First-principles data

Task: estimate the PBE0 result for BaCaZr2O6 (space group Imm2).
Answer: calculated minimum vertical band gap 6.008 eV

Task: estimate the GW (G₀W₀@PBEsol) result for CuPt-type InAlP2 (under an applied pressure of 1 GPa).
Answer: calculated minimum vertical band gap 2.417 eV
Measurements on In0.5Al0.5P (zincblende random alloy, F-43m) find a smallest direct gap of 2.6 eV (film, low-temperature optical absorption).

Q: What does HSEsol give for cubic double perovskite MgSr2TeO6 (space group Fm-3m)?
A: The calculated minimum vertical band gap is 4.204 eV.

Q: What does HSEsol give for Ga3AlSb4 (space group R3m)?
A: The calculated minimum vertical band gap is 0.884 eV.